Calculated properties

| Formula | Space group | experiment | Functional | Volume [Å³ per atom] |
|---|---|---|---|---|
| RuAsTe | P21/c | - | GGA-PBEsol | 19.5 |
| As1 Ba1 In1 | Pnma, No. 62 | - | r²SCAN | 32.2 |
| Al1 Mo1 Nb1 V1 | Ama2, No. 40 | - | GGA-PBEsol | 15.1 |
| O6 Sc1 Sr2 Ti1 | Fm-3m, No. 225 | - | HSE | 12.8 |
| As1 B2 In2 Sb3 | Cm, No. 8 | - | rev-vdW-DF2 | 24.6 |
| Au1 Ni1 Y1 | P2_1/c, No. 14 | - | MACE-MPA-0 (machine-learned potential) | 19.2 |
| Al5 Ni2 Zr1 | I4/mmm, No. 139 | - | r²SCAN | 14.5 |
| Al1 Au1 Ti1 | Cmcm, No. 63 | - | r2SCAN+D3(BJ)+SOC | 15.8 |
| C2 Ti1 Zr2 | C2/m, No. 12 | - | GGA-PBEsol | 14.2 |
| LaNiO3 | R-3c | volume = 11.30 Å³/atom (diffraction) | PET-OMat-S (machine-learned potential) | 11.7 |
| Cl3 Fr1 Tl2 | I4/mmm, No. 139 | - | HSE | 39.0 |
| As2 Cd1 Li2 Zn1 | P-4m2, No. 115 | - | GGA-PBEsol | 18.6 |